DFT results

formula, symmetry, system, expt., functional, remark, volume [Å³ per atom]
BaIr2In9, P6/mmm, -, "volume 24.16 Å³/atom (293 K, diffraction)", DFT (PBEsol), -, 24.3
trigonal Sn2NbS6, P-31m, -, -, vdW-DF, -, 25.0
VFe8, I4/mmm, +1.5% biaxial strain in the (001) plane, -, DFT (PBEsol), doubtful, 11.2
hexagonal Hf2N2Se, P63/mmc, -, -, optB86b-vdW, -, 14.8
CaLaAuGa, P4/nmm, -, -, PET-OMat-S (machine-learned potential), -, 26.0
hexagonal Ni5Ir, P-62m, +0.75% biaxial strain parallel to (0001), -, MACE-MPA-0 (machine-learned potential), -, 11.7
ZrMoSi, Pnma, +1% biaxial strain in the (100) plane, -, r2SCAN meta-GGA, -, 17.1
tetragonal germanium diselenide, I-42d, -1% biaxial strain parallel to (110), -, DFT-LDA, doubtful: it relaxed to a cell whose proportions differ from the given one's by over 8%, 25.0